PBEsol+U run on KLaTi2O6 (Amm2), +2% biaxial strain in the (001) plane, other dimensions held (remark: doubtful) finished: energy relative to the unstrained cell = 12.29 meV/atom, mean in-plane stress, positive in tension = 8.233 GPa
WC run on PbGe3 (P63mc) finished: density of states within about 0.2 eV of the Fermi level = 0.200 states/eV per atom
PBE+U run on LiO₈V₃Zn₂ (No. 12) finished: volume = 11 Å³ per atom
PBEsol run on rock-salt scandium nitride (No. 225) finished: bulk modulus = 213 GPa; vs measured: bulk modulus 221 GPa (powder, synchrotron XRD in a diamond anvil cell to 53.9 GPa)
rVV10 run on WMo3S3Te5 (Cm) finished: hole mass (harmonic mean over directions) = 1.920 m_e
PBEsol run on BMg₂O₆V (No. 146), uniaxial strain ε = -1.5% along [112̄0] finished: lattice constant a = 4.812 Å, lattice constant c = 14.27 Å, density = 3.631 g/cm³, mean distance to the nearest neighbour = 1.642 Å, shortest distance from V to its first shell of neighbours = 1.695 Å, longest distance from V to its first shell of neighbours = 1.696 Å
MACE-MPA-0 (machine-learned potential) run on SSeW, isolated sheet, biaxial in-plane strain ε = +0.75% finished: energy relative to the unstrained cell = 1.479 meV/atom, mean in-plane stress, positive in tension = 1.019 N/m
PBEsol run on SrPbTi2O6 (I-42m) (remark: doubtful) finished: hole mass (harmonic mean over directions) = 1.034 m_e